compound	symmetry	case	theory	remark	result	expt.
Zr2CN	C2/m	-0.8% uniaxial strain along [010]	LDA	-	average volume per atom 12 Å^3/atom	-
HgZnTe2	R3m	+1.5% shear strain between [1-100] and [0001]	rev-vdW-DF2	-	calculated E$_{gap}$ 0.0 eV	-
indium lithium telluride (InLiTe)	Pnma, #62	-	PET-OMat-S (machine-learned potential)	-	average volume per atom 28 Å^3/atom	-
lead cadmium selenide (Pb$_3$Cd$_2$Se$_5$)	C2/m, #12	(001) plane strained biaxially by -1%	WC	-	calculated direct gap E$_g$,dir 1.072 eV	-
Co-Fe-Cd compound Co$_2$FeCd	P4/mmm, #123	-	GGA-PBE	-	formation energy 0.1 eV per atom	-
Sr2TiPbO6	Amm2	-	GGA-PBE	doubtful	electron effective mass m* 0.81 m_0	-
silver iodide (AgI)	F$\bar{4}$3m, #216	(001) plane strained biaxially by +3%	r²SCAN	without LO-TO splitting	ω$_{max}$(Γ) 97 cm⁻¹	AgI (P63mc): highest zone-centre phonon 112 cm⁻¹ (nanostructure, Raman scattering)
barium titanium oxide (BaTi$_3$O$_6$)	P4/mmm, #123	-	GGA-PBEsol	-	near-Fermi-level density of states (DOS, window half-width ≈ 0.2 eV) 0.412 states/eV per atom; DOS spin polarization near E$_F$ 62.10 %	-
Lu3AlO6	Pm	-	GGA-PBEsol	-	formation energy -3.2 eV per atom	-
BiSbS$_3$	Cm, #8	-	PBE+D3(BJ)	-	average volume per atom 24 Å^3/atom	-
SnGe	F-43m	-1.5% biaxial strain in the (110) plane	PET-OMat-S (machine-learned potential)	-	average volume per atom 29 Å^3/atom	-
tungsten molybdenum nitride (W$_5$MoN$_6$)	P$\bar{6}$m2, #187	(0001) plane strained biaxially by +1.5%	revPBE	-	near-Fermi-level density of states (DOS, window half-width ≈ 0.4 eV) 0.562 states/eV per atom	-